DFT results

- Sb₂AlAs₃ (P3̄m1): HSE06 calculated band gap Eg 0.0 eV
- MgSe (R3m), uniaxially strained by +3% along [11̄00], zero transverse strain: SCAN+rVV10 energy difference ΔE with respect to the unstrained lattice 5.301 meV atom⁻¹, uniaxial stress (tension positive) 2.244 GPa
- In₅P₃As₂ (I4̄m2): PBEsol G_VRH 29.84 GPa, Young's modulus (Voigt–Reuss–Hill average) 77.15 GPa, C11 108.8 GPa, C12 28.49 GPa, C13 49.10 GPa
- RuAl₂ (Fddd), (001) biaxial strain, ε∥ = -3%, ε⊥ = 0: PBEsol lowest Γ-point phonon frequency excluding acoustic modes (imaginary reported as negative) 149.0 1/cm
- HfCuPd3Zn (R3m): PBEsol atomic volume 15 A^3/atom
- Na₂PtS₂ (Immm): PET-OMAD-S (machine-learned potential) enthalpy of formation -0.9 eV atom⁻¹
- high-temperature tetragonal NbPO₅, (100) in-plane biaxial strain of -0.8%: SevenNet-0+D3(BJ) (machine-learned potential) atomic volume 12 A^3/atom; vs measured: unstrained NbPO5 (P4/n): volume 11.97 Å³/atom (298 K, diffraction)
- BaPb₂V₆O₁₈ (C2), [001], [010] shear strain component = +1.5%: PET-OMAD-S+D3(BJ) (machine-learned potential) (remark: without LO-TO splitting) top zone-centre optical mode 962 1/cm
- CaGeF₆ (R3̄), keeping the SrGeF₆ lattice: optPBE-vdW (remark: doubtful: it relaxed to a cell whose proportions differ from the given one's by over 8%) calculated band gap Eg 5.9 eV
- Na₂In₂OSe₃ (C2): r2SCAN+D4 enthalpy of formation -1.2 eV atom⁻¹
- Ba₃TiSe₅ (I4/mcm): r2SCAN atomic volume 31 A^3/atom
- Ag₂In₂S₃Se (C2): r2SCAN electron band mass 0.11 m0
- Au₄Cu₃ (I4/mmm): SevenNet-l3i5 (machine-learned potential) K0 131 GPa
- Nb₂H (C2/m): HSE06 calculated band gap Eg 0.0 eV
- Sr₂CaMgO₄ (I4̄m2): r2SCAN (remark: doubtful: the cell and its end members may not have kept one structure) enthalpy of mixing ΔH_mix from the I41/amd end members SrCaO₂ and SrMgO₂ 26.32 meV atom⁻¹
- Cd2Al (P-62m): rev-vdW-DF2 (remark: doubtful) electronic density of states near the Fermi level (within about 0.2 eV) 0.375 states/eV per atom
- GaAsO₄ (I4̄): HSE06+BSE Eb (lowest direct exciton) 1.398 eV, spectral position of the lowest-energy bright exciton 4.503 eV, refractive index at 589 nm including excitonic effects 1.703
- Mg₆In₂O (P4/mmm): MACE-MPA-0 (machine-learned potential) atomic volume 19 A^3/atom
- Cs₂TeN₂ (R3̄m): MS-PBEl electron band mass 1.69 m0
- In₂Ga₂BAs₅ (I4̄m2): r2SCAN (remark: without LO-TO splitting) top zone-centre optical mode 550 1/cm
- YScGa₂N₄ (C2/m), keeping the YScIn₂N₄ lattice: r2SCAN average nearest-neighbor distance 2.158 angstrom, mean distance between the gallium site and the 6 closest atoms 2.316 angstrom
- MoCu3 (Fm-3m): SevenNet-0 (machine-learned potential) lowest Γ-point phonon frequency excluding acoustic modes (imaginary reported as negative) 120.6 1/cm
- TaW₅ (Cmmm), uniaxially strained by -2.4% along [001]: r2SCAN electronic density of states near the Fermi level (within about 0.2 eV) 0.333 states/eV per atom, energy difference ΔE with respect to the unstrained lattice 10.47 meV atom⁻¹, uniaxial stress (tension positive) -8.748 GPa
- In₄Al₃P₆Bi (Cm): PBEsol K0 68 GPa